We ran PBE on La6Co12PdZn4 [Im-3m] and found that its formation energy is -0.1 eV atom⁻¹.
We ran PBEsol on Mn2InSb [P-6m2, no. 187] and found that its formation energy is 0.1 eV atom⁻¹.
We ran r²SCAN on Hf3CN2 [Cmcm, no. 63] and found that its formation energy is -1.7 eV atom⁻¹.
When Ta3Ge2Si4 [C2] is calculated with PBEsol (remark: doubtful: it includes the strain energy of another functional's geometry), the formation energy is -0.5 eV atom⁻¹.
When Al3As2Sb [I-4m2, no. 119] is calculated with revTPSS (remark: doubtful: it includes the strain energy of another functional's geometry), the formation energy is -0.3 eV atom⁻¹.
Experiment gives NaSeH (phase not stated) a formation enthalpy of -27.8 kcal/mol, or -0.402 eV/atom (298 K). When NaSeH [Pbcm, no. 57] is calculated with RPBE, the formation energy is -0.6 eV atom⁻¹.
When hexagonal Ni2In is calculated with PW91 (remark: doubtful: it includes the strain energy of another functional's geometry), the formation energy is 0.1 eV atom⁻¹.
We ran SevenNet-0 (machine-learned potential) on Sn2GeC [P-4m2, no. 115] (remark: doubtful: it relaxed to a cell whose proportions differ from the given one's by over 8%) and found that its formation energy is 0.6 eV atom⁻¹.
When Zr2N2O [I4/mmm, no. 139] is calculated with PBE (remark: doubtful: it includes the strain energy of another functional's geometry), the formation energy is -2.2 eV atom⁻¹.
Experiment gives Nd2O2S (P-3m1) a formation enthalpy of -1734 kJ/mol (powder, average of compiled experimental values). We ran MACE-MPA-0 (machine-learned potential) on neodymium oxysulphide [P-3m1, no. 164] and found that its formation energy is -3.2 eV atom⁻¹.
When Li2BiNbO6 [R-3, no. 148] is calculated with PBEsol (remark: doubtful: it includes the strain energy of another functional's geometry), the formation energy is -2.0 eV atom⁻¹.
When ZrHfSe4 [P-4m2, no. 115] is calculated with PBE (remark: doubtful: it includes the strain energy of another functional's geometry), the formation energy is -1.1 eV atom⁻¹.
We ran LDA on Ge9Sn [R3m] and found that its formation energy is 0.0 eV atom⁻¹.
When RuCoSi4 [P4/mmm, no. 123] is calculated with PBEsol, the formation energy is -0.4 eV atom⁻¹.
When ScBiMn2O6 [R3] is calculated with PBE (remark: doubtful: it includes the strain energy of another functional's geometry), the formation energy is -2.0 eV atom⁻¹.
When Na2TeO [P31m, no. 157] is calculated with MACE-MPA-0 (machine-learned potential), the formation energy is -1.0 eV atom⁻¹.
We ran SevenNet-l3i5 (machine-learned potential) on B2 ScCd and found that its formation energy is -0.3 eV atom⁻¹.
We ran PET-OMat-S+D3(BJ) (machine-learned potential) on InGa5As3Sb3 [P3m1] and found that its formation energy is -0.1 eV atom⁻¹.
As measured, SiC (phase not stated) has a formation enthalpy of -65.3 kJ/mol (298 K, marked uncertain). When carborundum [P6_3/mmc, no. 194] is calculated with PBEsol, the formation energy is 0.4 eV atom⁻¹.
When InScGaAlO6 [R3, no. 146] is calculated with MACE-MPA-0 (machine-learned potential), the formation energy is -2.6 eV atom⁻¹.
We ran LDA on scandium orthotantalate [Pmn2_1, no. 31] (remark: doubtful: it includes the strain energy of another functional's geometry) and found that its formation energy is -3.4 eV atom⁻¹.
When Au6AsPO8 [P23, no. 195] is calculated with vdW-DF, the formation energy is -0.5 eV atom⁻¹.
We ran PBEsol on Ru7Ir3 [P3m1, no. 156] and found that its formation energy is 0.0 eV atom⁻¹.
When LiAg2H6 [P321, no. 150] is calculated with revPBE (remark: doubtful: it includes the strain energy of another functional's geometry), the formation energy is 0.4 eV atom⁻¹.
When Cr2HfAlN4 [P2/m, no. 10] is calculated with revPBE (remark: doubtful: it includes the strain energy of another functional's geometry), the formation energy is -1.0 eV atom⁻¹.
When NiCrSb [F-43m] is calculated with PET-OMat-S (machine-learned potential), the formation energy is 0.0 eV atom⁻¹.
Experimentally, CdI2 (CdI2 type, P-3m1) has a formation enthalpy of -203 kJ/mol. We ran r²SCAN+D4 on 4H-cadmium diiodide [P6_3mc, no. 186] (remark: doubtful: it includes the strain energy of another functional's geometry) and found that its formation energy is -0.9 eV atom⁻¹.
We ran PET-OMAD-S (machine-learned potential) on Nb3Ag [P2/m, no. 10] and found that its formation energy is 0.2 eV atom⁻¹.
When MgPb2S2Se [Imm2] is calculated with PET-OMat-S (machine-learned potential), the formation energy is -0.8 eV atom⁻¹.
We ran PBEsol on Pb2CuHgO4 [P4/mmm, no. 123] and found that its formation energy is -0.7 eV atom⁻¹.
We ran PBE on SnZnSe2 [R-3m] and found that its formation energy is -0.4 eV atom⁻¹.
We ran PBEsol on Ba2CoNiTe4 [P4mm, no. 99] and found that its formation energy is -0.9 eV atom⁻¹.